DFT results

* C15 ScCo2: PBE+D3 ΔHf -0.4 eV/atom [experiment: formation enthalpy -97.5 kJ/mol (give or take 0.022, by direct synthesis calorimetry)]
* galena (PbS), lattice parameters and atomic positions from r2SCAN+rVV10: LC-ωPBE computed smallest direct band-gap energy Eg,dir 4.66 eV [experiment: smallest direct gap 0.41 eV (rocksalt, 300 K, direct)]